With DFT-r2SCAN, we obtain for a neutral Nb vacancy (V_Nb) in NbPtPd₄ (Cmmm) (36-atom cell, from the pure elements) a defect formation enthalpy ΔHf of 2.6 eV.
With r2SCAN+rVV10, we obtain for HfFePtAl (F4̄3m) a density of states within about 0.4 eV of the Fermi energy of 0.510 states/eV per atom, a spin polarization ratio near the Fermi energy of 15.02 % and a largest atomic spin magnetic moment of 1.368 μ_B.
Calculations on a (101) slab of Co₂TlSe₂ (I4/mmm) (10.9 Å film) with DFT-HSE06 yield a net magnetic moment μ of 0.9 Bohr magnetons per atom.
With DFT-PBEsol, we obtain for Hf on the Np site (Hf_Np) in NaCl-type NpN (1 in 16) a substitutional energy of -1.9 eV.
Calculations on Pt₅Ag (P4/mmm) with DFT-HSE06 (remark: doubtful: it includes the strain energy of another functional's geometry) yield a formation energy of 0.0 eV per atom.
Calculations on Pt substituting for Pd (11-fold site) in Pd5AuAs (P4/mmm) (1 in 20) with vdW-DF-C09 (remark: doubtful: it includes the strain energy of another functional's geometry) yield a substitutional energy of 0.3 eV.
With HSE06+D3(BJ), we obtain for a neutral N vacancy in AgNCO (Cmcm) (32-atom cell) a theoretical widest gap in the density of states around EF of 2.118 eV, a theoretical E_LUMO − E_HOMO of 0.778 eV, a total magnetic moment per cell of 1 μ_B and a largest atomic spin magnetic moment of 0.201 μ_B. In the lab, undoped AgNCO (Cmcm) shows an optical gap of 4.0 eV (optical).
With HSEsol, we obtain for a (010) slab of SrTa₂O₆ (C2/m) (7.7 Å film) a conduction band minimum below the vacuum level of 2.2 eV.
Calculations on Ti on the Hf site (Ti_Hf) (14-fold site) in Hf₂Pt (Fd3̄m) (1 in 16) with MACE-MPA-0 (machine-learned potential) yield a substitutional energy of 0.2 eV.
Calculations on RuCo₂Pt₂Al₅ (Amm2) with PET-OMat-S (machine-learned potential) yield a θD^el of 406.3 K.
Calculations on V substituting for Hf in HfSiO4 (I41/amd) (25% V) with r2SCAN+D3(BJ)-ATM yield a total magnetic moment per cell of 1 μ_B and a largest atomic spin magnetic moment of 0.980 μ_B.
With DFT-PBEsol, we obtain for vanadium on the Ta site in L12 TaRh₃ (1 in 8) a density of states within about 0.4 eV of the Fermi energy of 0.618 states/eV per atom.
With DFT-PBEsol, we obtain for a (110)-oriented slab of Sc₂NiAl (about 9 Å thick, with Ga for the outermost Al) a mean nearest-neighbor separation of 2.623 Å, a vertical height h between the lowest and highest atoms of 6.903 Å and a nearest-neighbour distance from a substitution site to the rest of the slab of 2.864 Å.
Calculations on CdInPSe (R3m) with PET-MAD-S 1.6 (machine-learned potential) yield an average volume per atom of 27 Å³ per atom.
With vdW-DF2, we obtain for a (100) slab of BeZn₃S₄ (I4̄2m) (7.8 Å film) (remark: doubtful: it includes the strain energy of another functional's geometry) an E_surf of 1.3 J m-2.
With MS1, we obtain for Pb substituting for Au in BaAgAuS2 (C2/m) (1 in 6) (remark: doubtful: it includes the strain energy of another functional's geometry) a substitutional energy of 0.0 eV.
Calculations on ordered In₀.₅Ga₀.₅P₀.₇₅As₀.₂₅ (Pm) with DFT-HSE06 yield a theoretical widest gap in the density of states around EF of 1.229 eV and a theoretical E_LUMO − E_HOMO of 1.229 eV.
With DFT-PBEsol, we obtain for InAl3Sb4 (P1) an average volume per atom of 30 Å³ per atom.
Calculations on a neutral S vacancy (V_S) (next to 1 Cu, 1 Ga and 2 Mn) in CuMnGaS₃ (P1) (36-atom cell, from the pure elements) with DFT-r2SCAN yield a defect formation enthalpy ΔHf of 3.5 eV.
Calculations on a (0001) slab of PtPd₃Bi₈ (R3̄) (11.7 Å film) with HISS (remark: doubtful: it includes the strain energy of another functional's geometry) yield an E_surf of 0.7 J m-2.
Calculations on a neutral Bi-on-Au antisite in PdAuBi6 (R-3) (32-atom cell, from the pure elements) with DFT-r2SCAN (remark: doubtful) yield a defect formation enthalpy ΔHf of 0.7 eV.
With DFT-r2SCAN, we obtain for a (110) slab of C54 TiSi₂ (4.1 Å film) a density of states within about 0.2 eV of the Fermi energy of 0.400 states/eV per atom.
Calculations on Mg substituting for Bi (next to 1 Sb and 5 Se) in Bi3SbSe3 (P21/m) (1 in 12) with DFT-HSE06 (remark: doubtful: it includes the strain energy of another functional's geometry) yield a substitutional energy of -1.0 eV.
Calculations on the (11-20) surface of MgPb2S2Se (P-3m1) (8.1 Å film) with DFT (LDA) (remark: doubtful: it includes the strain energy of another functional's geometry) yield an E_surf of 0.5 J m-2.